DD-PBE0 predicts that CuScS2 in I-42d has a computed energy band gap of 2.03 eV. As measured, CuScS2 (P3m1) has a band gap of 1.8 eV (optical absorption). DD-r2SCANH gives KTlSe2 in I4/mcm a computed energy band gap of 2.17 eV. PBE0 predicts that CuSi2P3 in Imm2, #44 (under an applied pressure of 12 GPa) has a computed energy band gap of 0.80 eV. HSEsol gives Al2ZnNiSr in I4mm, #107 (in the SrPtZnAl2 lattice) a computed energy band gap of 0.00 eV. WC predicts that NiPtSi in F-43m, #216 has a computed energy band gap of 0.00 eV. Measurements on NiPtSi (P-62m) find a band gap of 0 eV (metallic, no gap). HSE06 predicts that ZnTiO3 in P-1 (+2% biaxial strain in the (001) plane, other dimensions held) has a computed energy band gap of 4.95 eV. Experiment gives unstrained ZnTiO3 (R-3) a band gap of 3.1 eV. AM05 predicts that pyrite-type CdO2 has a computed energy band gap of 1.23 eV. HSE12s predicts that GaVF6 in R-3, #148 (+2.25% biaxial (0001) strain at constant perpendicular cell length) has a computed energy band gap of 4.95 eV. sX-LDA predicts that YLa3O in Pm-3m, #221 (in the La3InO lattice) has a computed energy band gap of 0.00 eV. PBEsol predicts that Ni2HfAs2 in P-3m1, #164 has a computed energy band gap of 0.00 eV. PBEsol predicts that MgScZr2N in P4/mmm (on the lattice of MgScTi2N) has a computed energy band gap of 0.00 eV. r2SCAN+SOC predicts that BaMg2Au in Cmcm has a computed energy band gap of 0.00 eV. HSE06 gives Li2KSbSe3S in Cm, #8 a computed energy band gap of 2.42 eV. r2SCAN predicts that InLaO3 in Imma, #74 has a computed energy band gap of 3.36 eV. r2SCAN gives CuSr2O2I in R-3m, #166 a computed energy band gap of 2.80 eV. WC predicts that CuNiYSi2 in I-4m2, #119 has a computed energy band gap of 0.00 eV.